[DFT (r2SCAN)] ordered Si₀.₅Ge₂.₅Sb₄ (Pm): volume per atom = 34 Å³/atom
[DFT (PBEsol)] fcc Sr: volume per atom = 52 Å³/atom [measured: volume 56.32 Å³/atom (diffraction)]